According to r2SCAN, type-I clathrate Ba4Cu3Ge20 has an E_f of -0.32 eV per atom.
According to r2SCAN, Co2TiGa [Fm-3m] has a spin moment at the Co site of 1.17 μB.
Measurements on Ta4AlC3 (P63/mmc) find a highest zone-centre phonon of 685 cm⁻¹ (α, highest Raman-active mode, E1g, Raman spectroscopy). At the HSE06+D3 level, Ta4AlC3 MAX phase (remark: without LO-TO splitting) shows a highest phonon wavenumber at q = 0 (without LO–TO splitting) of 763 cm^-1.
At the G₀W₀@r2SCAN level, Bi3O4Cl [C2/c] (on the r2SCAN structure) shows a calculated min. direct gap of 4.11 eV.
Experimentally, CuFeS2 (I-42d) has a Debye temperature of 319 K (tetragonal chalcopyrite, ceramic, 300 K, from elastic constants, derived from ultrasonic sound velocities). At the PBE0 level, CuFeS2 [I-42d] shows a Debye temperature TD of 318 K.
Experiment gives HfCo2 (Fd-3m) a formation enthalpy of -118 kJ/mol (by direct synthesis calorimetry). At the r2SCAN+D3 level, C15 HfCo2 shows an E_f of -0.29 eV per atom.
In experiments on Ni2SiO4 (Fd-3m), a = 8.044 Å (single crystal, 296 K, single-crystal X-ray diffraction at 23 C). At the B3LYP level, Ni2SiO4 [Fd-3m] shows a lattice constant a of 8.114 angstrom.
According to PBEsol, NaCeP2Se6 [P21/c] has an E_f of -0.73 eV per atom.
In the lab, BaMnO3 (P63mc) shows a highest zone-centre phonon of 660 cm⁻¹ (single crystal, 295 K, Raman). At the revPBE level, hexagonal BaMnO3 [P63mc, No. 186] (remark: without LO-TO splitting) shows a highest phonon wavenumber at q = 0 (without LO–TO splitting) of 634 cm^-1.
Experimentally, KCl (Fm-3m) has a band gap of 8.7 eV. According to revPBE, KCl has a calculated min. direct gap of 5.11 eV.
According to r2SCAN-L, WCl4 [C2/m] has a magnetization M of 0.00 μB per atom.
At the HSEsol level, monoclinic KEuSiS4 [P21, No. 4] shows a magnetization M of 0.86 μB per atom.